Calculated properties

We ran PBE+D3(BJ) on AlOF in Pmmn and found that its shear modulus (Hill average) is 56.35 GPa, its Young's modulus (Hill average) is 133.8 GPa and its Poisson's ratio (Hill average) is 0.187.
When NaLiHg in P-6m2 is calculated with SevenNet-0 (machine-learned potential), the volume is 24.6 Å³/atom.
When galena (PbS) in Fm-3m, cubic (biaxial ε_∥ = +0.75%, (001) plane) is calculated with DFT (PBE), the volume is 27.3 Å³/atom. In experiments on unstrained PbS (Fm-3m), the volume is 25.86 Å³/atom (120 K, diffraction).
When GaAlP2 in P-4m2, tetragonal (P = 4.5 GPa) is calculated with GFN1-xTB (tight binding), the volume is 20.7 Å³/atom.